Simulation summary

We ran CHGNet 0.3.0 (machine-learned potential) on Pb2RuSnO6 [P4/mmm] and found that its average volume per atom is 13.5 Å^3/atom.
When tetragonal Ge<sub>4</sub>S<sub>5</sub>Zn [I4/mmm] (at 4 GPa) is calculated with PET-OMat-S (machine-learned potential), the average volume per atom is 18.5 Å^3/atom.
When TbAu2In (Fm-3m) is measured, the volume is 20.65 Å³/atom (diffraction). When Heusler TbAu2In is calculated with PBE, the average volume per atom is 21.8 Å^3/atom.
We ran PBE on monoclinic intermetallic CoPtNi<sub>2</sub> [P2/m] and found that its average volume per atom is 12.3 Å^3/atom.
When monoclinic CoGe<sub>2</sub>Pt<sub>3</sub>Si<sub>2</sub> [Pm] is calculated with PET-OMat-S (machine-learned potential), the average volume per atom is 15.1 Å^3/atom.
When zinc-blende germanium carbide [F-43m] (+3.6% uniaxial strain along [111]) is calculated with r2SCAN, the average volume per atom is 12.3 Å^3/atom.
In experiments on CuAlS2 (I-42d), the volume is 18.57 Å³/atom (diffraction). We ran PBEsol on chalcopyrite CuAlS2 [I-42d] and found that its average volume per atom is 18.1 Å^3/atom.
We ran MACE-MPA-0 (machine-learned potential) on tetragonal copper indium tin antimonide (Cu<sub>2</sub>In<sub>2</sub>SnSb) [P-4m2] and found that its average volume per atom is 22.9 Å^3/atom.
When Ba2PbSnO6 [P4/mmm] is calculated with PBEsol, the average volume per atom is 15.0 Å^3/atom.
We ran PBE+D3(BJ) on CdSnO3 [Pnma] and found that its average volume per atom is 12.6 Å^3/atom.
We ran LDA on Na4AsBr [I4/mmm] (-1% biaxial strain in the (001) plane) and found that its average volume per atom is 26.1 Å^3/atom.
In experiments on Ir (Fm-3m), the volume is 14.15 Å³/atom (diffraction). We ran SevenNet-l3i5 (machine-learned potential) on iridium and found that its average volume per atom is 14.6 Å^3/atom.